{"formula": "trigonal CSi5", "sg": "P3m1, No. 156", "xc": "SevenNet-l3i5 (machine-learned potential)", "average volume per atom [A^3/atom]": 16.7}
{"formula": "Ta2Nb2VN5", "sg": "Imm2", "case": "at 6 GPa", "xc": "PET-OMAD-S (machine-learned potential)", "average volume per atom [A^3/atom]": 10.0}
{"formula": "tetragonal Ba3NiO4F", "sg": "I4/mcm, No. 140", "xc": "PBE+U", "average volume per atom [A^3/atom]": 17.2}
{"formula": "hexagonal zinc monoselenide", "sg": "P6_3mc, No. 186", "xc": "DFT (PBE)", "average volume per atom [A^3/atom]": 23.6, "measured": "ZnSe (F-43m): volume = 22.55 Å³/atom (diffraction)"}
{"formula": "beta-gallium mononitride", "case": "uniaxial [001] strain of +1.6%", "xc": "DFT (PBE)", "average volume per atom [A^3/atom]": 11.8, "measured": "unstrained GaN (P63mc): volume = 11.52 Å³/atom (diffraction)"}
{"formula": "Hf2ZrTiO8", "sg": "Cmmm", "case": "+2.4% biaxial strain in the (010) plane", "xc": "DFT (PBEsol)", "average volume per atom [A^3/atom]": 12.4}
{"formula": "B2 nickel monoaluminide", "sg": "Pm-3m, No. 221", "xc": "DFT-LDA", "average volume per atom [A^3/atom]": 11.4, "measured": "volume = 11.96 Å³/atom (diffraction)"}
{"formula": "tetragonal Hg3S2Se", "sg": "I-4m2, No. 119", "xc": "Stillinger-Weber (force field)", "average volume per atom [A^3/atom]": 26.1}
{"formula": "t-zirconium(IV) oxide", "xc": "optB88-vdW", "average volume per atom [A^3/atom]": 11.4, "measured": "volume = 11.13 Å³/atom (diffraction)"}
{"formula": "rhombohedral ordered Ge0.3Si0.7", "sg": "R3m, No. 160", "case": "P = 3 GPa", "xc": "GFN1-xTB (tight binding)", "average volume per atom [A^3/atom]": 21.8}
{"formula": "hcp Cu", "sg": "P63/mmc", "case": "+2% biaxial strain in the (0001) plane", "xc": "DFT (PBEsol)", "average volume per atom [A^3/atom]": 11.6, "measured": "unstrained Cu (Fm-3m): volume = 11.81 Å³/atom (diffraction)"}
{"formula": "tetragonal Al2Cu", "sg": "I4/mmm, No. 139", "xc": "DFT (PBEsol)", "average volume per atom [A^3/atom]": 14.3, "measured": "Al2Cu (I4/mcm): volume = 14.96 Å³/atom (diffraction)"}
{"formula": "orthorhombic Ca2ZnO3", "sg": "Immm, No. 71", "case": "+2.4% (001) biaxial strain", "xc": "rigid-ion Morse (force field)", "average volume per atom [A^3/atom]": 12.6}
{"formula": "tetragonal lanthanum oxide fluoride", "xc": "PW91", "average volume per atom [A^3/atom]": 16.2, "measured": "volume = 16.32 Å³/atom (diffraction)"}
{"formula": "24R-carborundum", "xc": "DFT (PBEsol)", "average volume per atom [A^3/atom]": 10.4, "measured": "volume = 10.37 Å³/atom (24-layer polytype, diffraction)"}
{"formula": "tetragonal strontium disilicide", "case": "uniaxial [001] strain of -1.2%", "xc": "DFT (PBE)", "average volume per atom [A^3/atom]": 22.7, "measured": "unstrained SrSi2 (I41/amd): volume = 22.63 Å³/atom (diffraction)"}
{"formula": "monoclinic InGaAlN3", "sg": "Cm, No. 8", "xc": "DFT (PBEsol)", "average volume per atom [A^3/atom]": 12.3}
{"formula": "trigonal ordered MoSe0.5Te1.5", "sg": "P3m1, No. 156", "xc": "rev-vdW-DF2", "average volume per atom [A^3/atom]": 24.3}
{"formula": "tetragonal Fe4Co3Ni", "sg": "P4/mmm, No. 123", "case": "uniaxial [110] strain of +0.5%", "xc": "DFT (PBE)", "average volume per atom [A^3/atom]": 11.5}
{"formula": "MgZnO2", "sg": "P3m1", "xc": "MACE-MPA-0 (machine-learned potential)", "average volume per atom [A^3/atom]": 12.3}
{"formula": "Au9InSn2", "sg": "P2", "case": "+1.2% biaxial strain in the (001) plane", "xc": "DFT (PBEsol)", "average volume per atom [A^3/atom]": 18.4}
{"formula": "trigonal NbMoN2", "sg": "P-3m1, No. 164", "xc": "DFT (PBE)", "average volume per atom [A^3/atom]": 10.4}
{"formula": "orthorhombic Au2CuSn3", "sg": "Cmc2_1, No. 36", "xc": "DFT (PBE)", "average volume per atom [A^3/atom]": 22.3}
{"formula": "CoMo", "sg": "Pm-3m", "xc": "EAM (force field)", "remark": "not the ground state", "average volume per atom [A^3/atom]": 13.7}
{"formula": "HfNi2Si2", "sg": "I4/mmm", "case": "at 9 GPa", "xc": "PET-OMat-S (machine-learned potential)", "average volume per atom [A^3/atom]": 12.9}
{"formula": "HfSSe", "sg": "P21/m", "case": "+0.8% uniaxial strain along [001]", "xc": "r2SCAN+rVV10", "average volume per atom [A^3/atom]": 24.0}
{"formula": "TaMoS2Se2", "sg": "P3m1", "xc": "PBE+D3(BJ)", "average volume per atom [A^3/atom]": 19.3}
{"formula": "MnSnS3", "sg": "R3m", "xc": "vdW-DF-C09", "average volume per atom [A^3/atom]": 19.5}
{"formula": "trigonal Ga3As2P", "sg": "P3m1, No. 156", "xc": "GFN1-xTB (tight binding)", "average volume per atom [A^3/atom]": 23.5}
{"formula": "orthorhombic NbTi3Si4", "sg": "Pmmm, No. 47", "xc": "r2SCAN meta-GGA", "average volume per atom [A^3/atom]": 14.8}
{"formula": "LaN3O6", "sg": "R3m", "case": "-2.4% biaxial strain in the (0001) plane", "xc": "MACE-MPA-0 (machine-learned potential)", "remark": "doubtful: it relaxed to a cell whose proportions differ from the given one's by over 8%", "average volume per atom [A^3/atom]": 13.7}
{"formula": "Zr2CO", "sg": "P4/mmm", "xc": "MACE-MPA-0 (machine-learned potential)", "average volume per atom [A^3/atom]": 12.6}